Computed values

orthorhombic lanthanum indium oxide [#62], +1.5% uniaxial strain parallel to [010]; DFT (PBE); longest O bond length in the first coordination shell: 2.494 angstrom; mean ε_trans: -0.452 %
Ge2HfO6Zr [#107], under 6 GPa pressure; DFT (PBEsol); length of lattice vector a: 5.559 angstrom; c lattice constant: 8.427 angstrom; ρ_calc: 6.516 g/cm³; mean nearest-neighbor separation: 2.027 angstrom; mean bond length between the Zr site and its 5 nearest neighbours: 2.019 angstrom
AlInO3 [#155]; DFT (LDA); theoretical direct band gap: 2.855 eV
GeS4Sb2, free-standing 2D crystal; DFT (LDA) (remark: doubtful); valence band maximum below the vacuum level: 6.22 eV
GaAl2PAs2 [P3m1], -1.5% uniaxial strain along [0001]; PET-MAD-S 1.6 (machine-learned potential); E_strain: 2.144 meV/atom; longitudinal stress in uniaxial tension (+) or compression (−): -2.046 GPa
h-zirconium ruthenium phosphide [#189]; DFT (r2SCAN); N(E) within ~0.2 eV of E_F: 0.597 states/eV per atom
CdPdY [#216]; DFT (PBE); E_form: -0.56 eV/atom
CCoMgNi2 [#123], shear strain of +1.5% between the [100] and [001] directions; SevenNet-0 (machine-learned potential); E_strain: 0.170 meV/atom; shear stress component: 0.330 GPa
aluminium nitride (AlN), (0001)-plane biaxial strain: -1%; DFT (PBE); E_strain: 3.097 meV/atom; average in-plane stress (σ_xx + σ_yy)/2 (tensile > 0): -4.627 GPa
Cl4Na2Ni [#141], alternating spin-up and spin-down (001) planes; DFT (PBE); theoretical energy gap: 0.00 eV
zinc tin trioxide (ZnSnO3) [#155], under 5 GPa pressure; DFT (PBEsol); length of lattice vector a: 5.237 angstrom; c lattice constant: 14.05 angstrom; ρ_calc: 6.929 g/cm³; mean nearest-neighbor separation: 2.016 angstrom; distance from tin to the closest atom in its first coordination shell: 2.027 angstrom; longest Sn bond length in the first coordination shell: 2.129 angstrom
LiNaO4V2 [#164]; PET-MAD-S 1.6 (machine-learned potential); average volume per atom: 8.8 Å^3/atom
SSeSn, free-standing 2D crystal; DFT (PBEsol); mean nearest-neighbor separation: 2.623 angstrom; vertical height h between the lowest and highest atoms: 3.061 angstrom; length of lattice vector a: 3.720 angstrom; mean bond length between the Sn site and its 6 nearest neighbours: 2.638 angstrom
zinc-blende mercury(II) selenide [#216], under biaxial strain of +4.5% in the (001) plane, other dimensions fixed; DFT (r2SCAN); E_strain: 34.63 meV/atom; average in-plane stress (σ_xx + σ_yy)/2 (tensile > 0): 3.790 GPa
ZrHfGeN [R3m], on the lattice of ZrHfSiN; DFT (PBEsol); N(E) within ~0.2 eV of E_F: 0.407 states/eV per atom; mean Fermi velocity ⟨v_F⟩: 6.121 10⁵ m/s
NbCrN2 [P4/mmm], -1.5% uniaxial strain along [100]; DFT (r2SCAN); N(E) within ~0.2 eV of E_F: 0.426 states/eV per atom; mean Fermi velocity ⟨v_F⟩: 6.192 10⁵ m/s; degree of spin polarisation around E_F: 10.08 %; largest on-site spin moment: 2.825 μB
PbSiC2 [P3m1]; DFT (PBE) (remark: doubtful); average ε_∞: 10.38; static refractive index n(0) averaged over directions: 3.222
Li2YInO4 [I-4m2]; DFT (PBE); average volume per atom: 12.2 Å^3/atom
Ti6Co3Al7 [Pmm2], +3.6% shear strain between [100] and [010]; PET-OMat-S (machine-learned potential); E_strain: 6.059 meV/atom; shear stress component: 3.662 GPa
HfO6SnZr [#156], under 7.5 GPa pressure; HSE06@PBE; theoretical direct band gap: 4.858 eV
GaIn2N4Sc [#82], (100)-plane biaxial strain: +2.4%; DFT (PBEsol) (remark: doubtful); hole eff. mass (directional harmonic avg.): 1.671 m₀
Ni2O4Zn [#74], -0.75% uniaxial strain parallel to [100]; DFT (PBEsol); longest O bond length in the first coordination shell: 1.989 angstrom; mean ε_trans: 0.260 %
Sn3Th5 [#193]; DFT (r2SCAN); length of lattice vector a: 9.451 angstrom; c lattice constant: 6.482 angstrom; ρ_calc: 10.04 g/cm³; mean nearest-neighbor separation: 3.220 angstrom; vs measured: a = 9.332, c = 6.477 Å (diffraction)
Ba2AlTaO6 [P4/mmm]; DFT (PBE); ε(0): 49.2